First-principles data

DFT (LDA) predicts that rhombohedral SrRu2HfO6 [R32] (with the lattice vectors of SrAl2HfO6) has a density of states within about 0.2 eV of the Fermi level of 0.743 states/eV per atom and a largest spin moment on one atom of 0.000 μB. DFT-r2SCAN gives hexagonal Mn3Sn [P63/mmc] (FM state) a density of states within about 0.2 eV of the Fermi level of 0.852 states/eV per atom, a spin polarisation near the Fermi level of -30.95 % and a largest spin moment on one atom of 2.911 μB. When Mn3Sn (hexagonal, AB-stacked breathing kagome, P63/mmc) is measured, the ordered moment is 3 μB (for Mn, neutron diffraction). DFT-PBE predicts that an ultrathin sheet of HfPtSe10 has a density of states within about 0.2 eV of the Fermi level of 0.353 states/eV per atom. DFT-r2SCAN predicts that monoclinic Pb4GeCSn2 [Pm] has a density of states within about 0.2 eV of the Fermi level of 0.366 states/eV per atom. PBEsol+D3(BJ)-ATM predicts that NbPtSSe3 [P3m1] has a density of states within about 0.2 eV of the Fermi level of 0.507 states/eV per atom. optB88-vdW gives hexagonal Zn3TlPAs2 [P-6m2] (under biaxial strain of -1% in the (0001) plane) a density of states within about 0.2 eV of the Fermi level of 0.413 states/eV per atom, an energy relative to the unstrained cell of 1.154 meV/atom and a mean in-plane stress, positive in tension of -1.243 GPa. DFT (LDA) gives 6R-calcium disilicide a density of states within about 0.2 eV of the Fermi level of 0.176 states/eV per atom. DFT-PBE predicts that monoclinic WTa3N4 [P2/m] has a density of states within about 0.2 eV of the Fermi level of 0.351 states/eV per atom. vdW-DF-cx gives Co4InBi [P-6m2] a density of states within about 0.2 eV of the Fermi level of 1.704 states/eV per atom, a spin polarisation near the Fermi level of -58.22 % and a largest spin moment on one atom of 1.221 μB. DFT-r2SCAN gives Mg6Zn2BN [P4/mmm] a density of states within about 0.2 eV of the Fermi level of 0.394 states/eV per atom, a shear modulus (Hill average) of 34.08 GPa, a Young's modulus (Hill average) of 86.51 GPa, an elastic constant C11 of 131.2 GPa, an elastic constant C12 of 23.33 GPa and an elastic constant C13 of 30.73 GPa. PW91 gives rhombohedral RuIr [R-3m] a density of states within about 0.2 eV of the Fermi level of 0.916 states/eV per atom and a mean Fermi velocity of 6.494 10⁵ m/s. DFT-r2SCAN gives PtSe2 [P-3m1] (on the lattice of PtS2) a density of states within about 0.2 eV of the Fermi level of 0.235 states/eV per atom. DFT-PBEsol gives orthorhombic Au2PbPSb [Amm2] a density of states within about 0.2 eV of the Fermi level of 0.364 states/eV per atom. DFT-PBEsol predicts that orthorhombic Hf2W [Cmmm] (uniaxially strained by +2.4% along [010], zero transverse strain) has a density of states within about 0.2 eV of the Fermi level of 1.376 states/eV per atom and a uniaxial stress, positive in tension of 5.261 GPa. DFT-PBE predicts that fluorite-type nickel disilicide has a density of states within about 0.2 eV of the Fermi level of 0.303 states/eV per atom, a mean Fermi velocity of 6.837 10⁵ m/s, a shear modulus (Hill average) of 47.97 GPa, a Young's modulus (Hill average) of 129.6 GPa, an elastic constant C11 of 181.3 GPa and an elastic constant C12 of 126.8 GPa. DFT-PBE gives monoclinic Zr2CN [C2/m] (under biaxial strain of +2.4% in the (001) plane) a density of states within about 0.2 eV of the Fermi level of 0.274 states/eV per atom, an energy relative to the unstrained cell of 21.92 meV/atom and a mean in-plane stress, positive in tension of 11.26 GPa. DFT-PBE predicts that SnGe [F-43m] (-1.5% biaxial strain in the (110) plane) has a density of states within about 0.2 eV of the Fermi level of 0.057 states/eV per atom, an energy relative to the unstrained cell of 3.919 meV/atom and a mean in-plane stress, positive in tension of -1.460 GPa. rVV10 predicts that hexagonal SnZrS2Te2 [P-6m2] has a density of states within about 0.2 eV of the Fermi level of 0.363 states/eV per atom. DFT (LDA) gives monoclinic B2NAs [C2/m] (under biaxial strain of -3% in the (001) plane) a density of states within about 0.2 eV of the Fermi level of 0.111 states/eV per atom. DFT-PBE predicts that hexagonal LiC [P-6m2] has a density of states within about 0.2 eV of the Fermi level of 0.312 states/eV per atom. DFT-PBE gives TaVCN [Pmm2] (+0.75% uniaxial strain along [100]) a density of states within about 0.2 eV of the Fermi level of 0.679 states/eV per atom, an energy relative to the unstrained cell of 1.260 meV/atom and a uniaxial stress, positive in tension of 5.415 GPa. PBE+SOC gives tetragonal BaAl4 [I4/mmm] (at 4 gigapascals) a density of states within about 0.2 eV of the Fermi level of 0.254 states/eV per atom. DFT-r2SCAN predicts that Cu6GaPb [Pmm2] (-1% uniaxial strain along [100]) has a density of states within about 0.2 eV of the Fermi level of 0.280 states/eV per atom. DFT (LDA) predicts that rhombohedral AlBNSb [R3m] has a density of states within about 0.2 eV of the Fermi level of 0.152 states/eV per atom. DFT-PBE gives C15 LaNi2 [Fd-3m] (under biaxial strain of -4.5% in the (001) plane) a density of states within about 0.2 eV of the Fermi level of 0.578 states/eV per atom, an energy relative to the unstrained cell of 28.29 meV/atom and a mean in-plane stress, positive in tension of -6.681 GPa. PBE+SOC predicts that tetragonal TiNbC2 [P4/mmm] (+4.5% equibiaxial strain in (001), other strain components zero) has a density of states within about 0.2 eV of the Fermi level of 0.357 states/eV per atom and a mean Fermi velocity of 6.035 10⁵ m/s. PBE+D3(BJ) gives NaGaS2 [P-6m2] a density of states within about 0.2 eV of the Fermi level of 0.609 states/eV per atom. r2SCAN+D3(BJ) gives CuSe2 [Pnnm] (+1.6% biaxial strain in the (001) plane) a density of states within about 0.2 eV of the Fermi level of 0.469 states/eV per atom. RPBE gives a sheet of SnMoS4 (+1% biaxial strain in its plane) a density of states within about 0.2 eV of the Fermi level of 0.394 states/eV per atom. LDA (VWN) gives orthorhombic TiMo6 [Fmmm] (under biaxial strain of -2.4% in the (010) plane) a density of states within about 0.2 eV of the Fermi level of 0.685 states/eV per atom. LDA (VWN) predicts that an ultrathin sheet of NbWS4 (in-plane strain: +3.6%, biaxial) has a density of states within about 0.2 eV of the Fermi level of 0.408 states/eV per atom. RPBE predicts that YPt2Ga2 [I4/mmm] has a density of states within about 0.2 eV of the Fermi level of 0.503 states/eV per atom.